| Compound | Space group | System | Method | Remark | Result | measured |
|---|---|---|---|---|---|---|
| cyanospinel K2Zn(CN)4 | - | - | r2SCANh | - | calculated energy band gap 7.52 eV | - |
| Fe2P | P-62m | - | r2SCAN+D3 | - | unit-cell parameter a 5.759 angstrom; c 3.384 angstrom | a = 5.864, c = 3.46 Å (C22 type, X-ray diffraction) |
| inyoite (CaB3O3(OH)5·4H2O) | - | - | MS2 | - | rigidity modulus μ of the isotropic aggregate 15.1 GPa; E (polycrystalline average) 38.4 GPa; aggregate Poisson's ratio 0.271; elastic stiffness constant C11 54.7 GPa; elastic stiffness constant C12 16.4 GPa; elastic stiffness constant C13 17.3 GPa | - |
| calcite CaCO3 | No. 167 | - | r2SCAN+D4 | - | ε(0) 8.6 | static permittivity 8 (calcite, 300 K) |
| half-Heusler ZrNiSn | - | - | r2SCAN+D4 | - | unit-cell parameter a 6.100 angstrom | a = 6.121 Å (powder XRD) |
| hexagonal NbAu2 | No. 191 | - | LAK | - | enthalpy of formation -0.03 eV atom⁻¹ | - |
| K2AgVS4 | Fddd | - | HSEsol | - | calculated energy band gap 2.31 eV | - |
| PrLuSe3 | Cmcm | on the r2SCAN+rVV10 structure | HISS | 4f levels left out | calculated energy band gap 1.37 eV | band gap 1.56 eV (powder, diffuse reflectance) |
| cubic SiI4 | No. 205 | - | HSE06+D3 | - | mean atomic volume 39.4 Å³ per atom | volume 42.98 Å³/atom (diffraction) |
| monoclinic KBaB5O9 | No. 14 | - | optB86b-vdW | - | mean atomic volume 12.3 Å³ per atom | volume 12.29 Å³/atom (296 K, diffraction) |
| ZnWO4 | P2/c | - | LDA | - | elastic stiffness constant C33 313 GPa; elastic stiffness constant C44 74.7 GPa; elastic stiffness constant C66 38.9 GPa | - |
| CsCl-type TiFe | - | - | r2SCANh | - | magnetic moment 0.32 μB/atom | - |
| rhombohedral YFe3 | No. 166 | - | GGA-PBE | - | local spin moment on Y 0.29 μB; local spin moment on Fe 2.21 μB | ordered moment 1.77 μB (polycrystal, for Fe, 2 K, mean over Fe sites) |
| triclinic Cs2In2(Te4O10)(TeO3)2 | No. 2 | - | MS2 | - | unit-cell parameter a 5.808 angstrom; cell length b 7.919 angstrom; c 11.262 angstrom; angle between the b and c axes 78.39 deg; β 89.62 deg; γ 71.30 deg | - |
| C15 GdAl2 | - | - | rVV10 | - | incompressibility 78 GPa | bulk modulus 80 GPa |
| alpha-Bi2Mo3O12 | - | r2SCAN-optimized structure | G0W0 from PBE | - | calculated energy band gap 4.10 eV | band gap 2.88 eV |